Calculated properties

Hf₂Ir₅Mn in Amm2 / rSCAN / calculated E_gap: 0.0 eV
Ag₃CuAl₆ in P3m1 / LDA / calculated E_gap: 0.0 eV
Co₂MnGa in P4/mmm, started as P4/mmm (form 2) / r²SCAN / calculated E_gap: 0.0 eV [measured: Co2MnGa (Fm-3m): band gap 0 eV (a metal, no gap)]
InCdGaF₆ in P312 / SOGGA11-X / calculated E_gap: 5.1 eV
Ni₃In in Pm-3m, spins ferromagnetic / LDA / calculated E_gap: 0.0 eV [measured: Ni3In (P63/mmc): band gap 0 eV (a metal, no gap)]
SrPdZnAsSb in P4/nmm / HSE / calculated E_gap: 0.0 eV
anti-CdCl2-type caesium oxide in R-3m / HSE06@PBE / calculated E_gap: 2.3 eV [measured: band gap 2.0 eV (n-type)]
ditellurium iodide in C2/m, +4.5% shear strain between [001] and [010] / HSE06+D3 / calculated E_gap: 1.0 eV [measured: unstrained Te2I (phase not stated): band gap 0.69 eV (single crystal, thermal gap from conductivity, electrical conductivity vs temperature)]